Simulation summary

- NiV₂S₄ (space group #227): PBEsol total magnetic moment per atom 0.11 μB/atom
- Pt₃Sc₂S₆ (space group #12): r²SCAN+D4 volumetric mass density 6.67 g/cm^3, E_hull (compound itself excluded from the hull) 215 meV atom⁻¹
- CsCoO₂ (space group #9): r2SCAN max. atomic moment 2.56 μB, volume magnetization μ0M 0.00 T, energy of the lowest non-ferromagnetic order relative to the ferromagnetic state -220 meV per magnetic atom; vs experiment: CsCoO2 (Cmce): ordered moment 2.628 μB (for Co, 300 K, neutron powder diffraction)
- CuSbSCl₂ (space group #36): HSE06+D3 calculated band gap 1.65 eV
- LaCrTeO₆ (space group #163): r²SCAN+rVV10 elastic shear modulus 60 GPa, tensile modulus 158 GPa
- RuPS (space group #14): PBE volumetric mass density 5.91 g/cm^3, crystal binding energy relative to isolated atoms 5.10 eV atom⁻¹; vs experiment: density 6.04 g/cm³ (arsenopyrite type, 298 K, X-ray density)
- Nb₉O₁₈I₁₀ (space group #12): r²SCAN+rVV10 elastic shear modulus 14 GPa, tensile modulus 34 GPa
- RbAlTe₂O₈ (space group #12): HSE06 calculated direct band gap 3.56 eV
- Fe(SeO₄)F (space group #15): r²SCAN+U formation energy per atom -1.34 eV atom⁻¹
- CuScMoCl₇ (space group #2): r²SCAN+rVV10 max. atomic moment 1.62 μB, volume magnetization μ0M 0.00 T, energy of the lowest non-ferromagnetic order relative to the ferromagnetic state -215 meV per magnetic atom
- SbSeOF₇ (space group #11): r²SCAN+D4 volumetric mass density 3.85 g/cm^3, E_hull (compound itself excluded from the hull) -36 meV atom⁻¹
- infinite-layer SrCuO2 (space group P4/mmm): r²SCAN+rVV10 mean atomic volume 13.0 Å³/atom
- Hf5Si3 (space group P63/mcm): r2SCAN formation energy per atom -0.79 eV atom⁻¹; vs experiment: formation enthalpy -559 kJ/mol, or -0.724 eV/atom (298 K)
- YbNi₄B (space group #191): r2SCAN volumetric mass density 9.65 g/cm^3, E_hull (compound itself excluded from the hull) -28 meV atom⁻¹, crystal binding energy relative to isolated atoms 4.86 eV atom⁻¹, D(EF) 1.05 per eV per atom
- Na₂HgSiS₄ (space group #82): r2SCAN formation energy per atom -0.93 eV atom⁻¹
- Eu₃SnI₈ (space group #164): r²SCAN+rVV10 volumetric mass density 5.14 g/cm^3, E_hull (compound itself excluded from the hull) 7 meV atom⁻¹, crystal binding energy relative to isolated atoms 3.37 eV atom⁻¹
- Ca₂CdSb₂ (space group #36): r²SCAN+rVV10 mean atomic volume 29.3 Å³/atom; vs experiment: Ca2CdSb2 (Pnma): volume 29.25 Å³/atom (120 K, diffraction)
- FeCr(BO₃)₂ (space group #148): r²SCAN+U max. atomic moment 4.06 μB, volume magnetization μ0M 0.26 T, energy of the lowest non-ferromagnetic order relative to the ferromagnetic state -58.2 meV per magnetic atom
- CaYb₂WO₆ (space group #14): PBE total magnetic moment per atom 0.00 μB/atom
- La₃Tl₅ (space group #63): PBE total magnetic moment per atom 0.00 μB/atom
- YPdO₂ (space group #166): PBEsol total magnetic moment per atom 0.00 μB/atom
- MgTe (space group Pm-3n): HSEsol total magnetic moment per atom 0.00 μB/atom
- Rb₂TiVCl₆ (space group #164): r²SCAN+U total magnetic moment per atom 0.00 μB/atom
- Na₂GeReO₆ (space group #14): r2SCAN mean atomic volume 10.3 Å³/atom
- BaMnRhP₂ (space group #129): r2SCAN max. atomic moment 3.66 μB, volume magnetization μ0M 0.00 T, absolute spin polarisation at the Fermi level 0.0 %, energy of the lowest non-ferromagnetic order relative to the ferromagnetic state -487 meV per magnetic atom
- Be₇Se₄S₃ (space group #173): HSEsol total magnetic moment per atom 0.00 μB/atom
- LiCrVSe₃ (space group #148): r²SCAN+rVV10 total magnetic moment per atom 0.00 μB/atom
- LiTlPdF₆ (space group #149): r2SCAN calculated band gap 1.67 eV
- PbBrCl (lead bromide chloride) (space group #62): GLLB-SC calculated difference between the direct and fundamental band gaps (GLLB-SC) 0.18 eV
- Cs2Pd3Te4 (space group Fmmm): r2SCAN formation energy per atom -0.77 eV atom⁻¹
- TbAuIn (space group #189): PBE elastic shear modulus 38.7 GPa, tensile modulus 101 GPa
- NpFe₄Al₈ (space group #139): r2SCAN mean atomic volume 14.7 Å³/atom